Be2PdRh in Cmmm by r2SCAN -> mass density 8.75 g/cc, decomposition energy ΔEd (compound minus competing phases) -9 meV atom⁻¹, cohesive energy (E_coh) 4.95 eV atom⁻¹, density of states at the Fermi energy 0.24 per eV per atom
O5SbV in Cmcm by r2SCAN -> theoretical E_gap 2.23 eV
SnS2 (tin(IV) sulfide) in Fd-3m by r2SCAN -> high-frequency dielectric constant 6.46; vs experiment: SnS2 (P-3m1): electronic permittivity 5.7 (along c)
Au4Cs in P6_3/mmc by r²SCAN+rVV10 -> formation energy -0.08 eV atom⁻¹
CuInGe2P4 in I-4 by r2SCAN -> formation energy -0.20 eV atom⁻¹
Ba7Hf6TiO21 in R-3 by r2SCAN -> formation energy -3.61 eV atom⁻¹
B2 AuZn by r2SCAN -> mass density 13.93 g/cc, decomposition energy ΔEd (compound minus competing phases) 14 meV atom⁻¹, density of states at the Fermi energy 0.23 per eV per atom
C3Nb4 in Pm-3m by r²SCAN+rVV10 -> spin polarization of the current (negative for minority spin) 0.0 %
Na2Li2SrP2 in R-3m by r²SCAN+rVV10 -> formation energy -0.82 eV atom⁻¹
BeKLuS3 in Cmcm by r²SCAN+rVV10 -> formation energy -1.80 eV atom⁻¹
OsSbTe in P2_1/c by HSE06 -> theoretical E_gap 1.45 eV
3R-molybdenum ditelluride by r²SCAN+D4 -> theoretical E_gap 0.96 eV; vs experiment: MoTe2 (P63/mmc): band gap 1.0 eV (indirect, bulk)
CuCo2S4 (copper cobalt sulfide) in Fd-3m by r²SCAN, from the optical spectrum -> free-carrier plasma energy 2.53 eV
BaSn2Te2S in Imm2 by r2SCAN -> theoretical E_gap 0.59 eV
RaSeO4 in I41/a by PBEsol -> formation energy -1.71 eV atom⁻¹
B6InK5O12 in C2 by r2SCAN -> mass density 2.70 g/cc, decomposition energy ΔEd (compound minus competing phases) 49 meV atom⁻¹, cohesive energy (E_coh) 5.60 eV atom⁻¹
LiCaAcN2 in P3m1 by r²SCAN+rVV10 -> mass density 5.99 g/cc, decomposition energy ΔEd (compound minus competing phases) 38 meV atom⁻¹, cohesive energy (E_coh) 4.44 eV atom⁻¹
IrLaSb2 in P4/nmm by r2SCAN -> r2SCAN square-wire resistivity ρ (w = 8 nm, T = 300 K) 48.9 μΩ·cm
MgGa2Br8 in I-4m2 by r²SCAN+rVV10 -> highest zone-centre vibrational wavenumber excluding the longitudinal-optical (LO) shift 352 1/cm, frequency ω of the phonon with the highest Raman intensity 192 1/cm, absolute Raman efficiency of the dominant line at wavenumbers greater than 50 cm⁻¹ 373.6 10⁻⁹ per cm and steradian, combined scattering efficiency of all Raman peaks above 50 cm⁻¹ (longitudinal optical phonons omitted) 945.5 10⁻⁹ per cm and steradian, integrated intensity of the dominant Raman line normalised to the sum over all lines above 50 cm⁻¹ (LO lines excluded) 40 %
Br5CsGe2 in Cm by HSE06+D3 -> mean atomic volume 32.7 Å3/atom
SI2 in P42nm by r2SCAN -> formation energy 0.11 eV atom⁻¹
Co2RhTi in P4/mmm by r²SCAN, from the Fermi surface -> direction-averaged plasma frequency 4.25 eV
BCLuNi in P4/nmm by r2SCAN -> net magnetization 0.00 μ_B/atom
LaSnSbO6 in P312 by HSE06 -> theoretical E_gap 5.04 eV
La4Ge3S12 in R3c by an independent-particle absorption spectrum (r²SCAN+rVV10, shifted to HSE06's gap) -> Δn at 589 nm 0.004, real refractive index (589 nm) 2.67, theoretical blueshift of the optical absorption onset from the electronic band gap 0.13 eV
AgAuPd2 in I4/mmm by r2SCAN -> mean atomic volume 16.1 Å3/atom
NaTaTe2 in P63/mmc by r2SCAN -> electron effective mass 0.44 m₀
AsNaZn in F-43m, temperature: 300, grain: 50 by Boltzmann equation in PET-MAD, on a structure that the potential relaxed and DFT didn't -> coherence (tunnelling) conductivity normalised to total κL at 300 K (BTE, MLIP force constants) 8 %, fractional four-phonon scattering rate Γ4/Γ_tot of heat-carrying phonons at 300 K from the Boltzmann transport equation (BTE) using an ML interatomic potential 17 %, MLIP-BTE mean free path Λ50 at 50% thermal conductivity accumulation at 300 K 10.3 nm, average lattice thermal conductivity at 300 K for a grain size of 50 nm (BTE, machine-learning potential) 1.17 W/(m K)
BeCa2Ge2O7 in P-42_1m by PBEsol -> net magnetization 0.00 μ_B/atom
Tc4W3Zr in Im-3m by PBEsol -> mass density 13.99 g/cc, density of states at the Fermi energy 0.68 per eV per atom
Pd2SnY in Fm-3m by r2SCAN -> net magnetization 0.00 μ_B/atom
O4SiSn in Cmmm by r2SCAN -> maximum eigenvalue of the hole effective-mass tensor 1.68 m₀, vertical energy spacing from the valence band edge to the next band below 0.89 eV, minimum interband spacing to the next-higher band over near-edge electron states 3.69 eV, minimum VB1–VB2 splitting over states near the VBM 0.68 eV